First-principles data

Task: estimate the PBE result for fluorite-type CoSi2 (Fm-3m).
Answer: volume per atom 12.8 Å³ per atom
In experiments on it, the volume is 12.87 Å³/atom (diffraction).

Task: estimate the SevenNet-l3i5 (machine-learned potential) result for SnSi5Ge6 (C2, #5) (under uniaxial strain of +2% in the [010] direction).
Answer: volume per atom 23.1 Å³ per atom

Task: estimate the PET-MAD-S 1.6 (machine-learned potential) result for TaAlLi4O6 (Amm2, #38) (under biaxial strain of -3% in the (100) plane).
Answer: volume per atom 10.1 Å³ per atom

Q: What does LDA give for CsCl-type RuV (under biaxial strain of +1% in the (001) plane)?
A: The volume per atom is 12.9 Å³ per atom.
Experimentally, unstrained RuV (Pm-3m) has a volume of 13.50 Å³/atom (diffraction).

Q: What does PBE give for Si2GeO6 (C2, #5)?
A: The volume per atom is 13.6 Å³ per atom.

Q: What does PBEsol give for 2H delafossite InCuO2 (under biaxial strain of +0.8% in the (11-20) plane)?
A: The volume per atom is 13.8 Å³ per atom.
Measurements on unstrained InCuO2 (R-3m) find a volume of 13.60 Å³/atom (diffraction).

Task: estimate the PET-OMAD-S (machine-learned potential) result for InSbS3 (Cm) (at 0.5 GPa).
Answer: volume per atom 28.9 Å³ per atom

Task: estimate the EAM (force field) result for TaW2 (I4/mmm, #139).
Answer: volume per atom 16.4 Å³ per atom

Task: estimate the r2SCAN result for NaCl-type InP.
Answer: volume per atom 20.7 Å³ per atom
In experiments on InP (F-43m), the volume is 25.41 Å³/atom (diffraction).

Task: estimate the revPBE result for Sn8AuPd (C222, #21) (under uniaxial strain of -1.5% in the [010] direction).
Answer: volume per atom 26.3 Å³ per atom

Task: estimate the PBE result for rock-salt PbTe (Fm-3m) (-2.4% uniaxial strain along [001]).
Answer: volume per atom 34.9 Å³ per atom
Measurements on unstrained PbTe (Fm-3m) find a volume of 33.73 Å³/atom (diffraction).

Task: estimate the PBEsol result for B2 AlRu (Pm-3m, #221) (under uniaxial strain of +1.6% in the [001] direction).
Answer: volume per atom 13.3 Å³ per atom
As measured, unstrained AlRu (Pm-3m) has a volume of 13.39 Å³/atom (diffraction).

Task: estimate the LDA result for ZnCdSSe (P-6m2, #187).
Answer: volume per atom 24.7 Å³ per atom

Task: estimate the PBEsol result for MoW2Ta2N5 (P3m1, #156).
Answer: volume per atom 10.3 Å³ per atom

Q: What does PBEsol give for AlInN2 (P3m1, #156) (under uniaxial strain of +1% in the [0001] direction)?
A: The volume per atom is 13.0 Å³ per atom.

Task: estimate the PET-OMat-S (machine-learned potential) result for Pt2Si3 (P6_3/mmc, #194) (under uniaxial strain of -1% in the [1-100] direction).
Answer: volume per atom 16.3 Å³ per atom

Q: What does MACE-MPA-0 (machine-learned potential) give for ZrSiO4 (F-43m, #216)?
A: The volume per atom is 24.1 Å³ per atom.
In the lab, ZrSiO4 (I41/amd) shows a volume of 10.94 Å³/atom (diffraction).

Q: What does rSCAN give for B2 OsTi?
A: The volume per atom is 14.6 Å³ per atom.
As measured, it has a volume of 14.61 Å³/atom (diffraction).

Task: estimate the MACE-MPA-0 (machine-learned potential) result for Mo2N (P-31m, #162).
Answer: volume per atom 12.4 Å³ per atom
In experiments on Mo2N (I41/amd), the volume is 11.76 Å³/atom (diffraction).

Q: What does PBE give for In2BPAs2 (I-4m2, #119)?
A: The volume per atom is 22.8 Å³ per atom.

Q: What does PBE+SOC give for Pd2Mg2LiNaH6 (P-3m1, #164)?
A: The volume per atom is 11.7 Å³ per atom.

Task: estimate the LDA result for TiCaO3 (Amm2, #38).
Answer: volume per atom 11.2 Å³ per atom
In the lab, TiCaO3 (Pnma) shows a volume of 11.18 Å³/atom (diffraction).

Q: What does SevenNet-l3i5+D3(BJ) (machine-learned potential) give for Al5P4As (R3m, #160)?
A: The volume per atom is 20.7 Å³ per atom.

Task: estimate the PBEsol result for MgSi2 (R-3m, #166) (under uniaxial strain of +1.6% in the [0001] direction).
Answer: volume per atom 19.2 Å³ per atom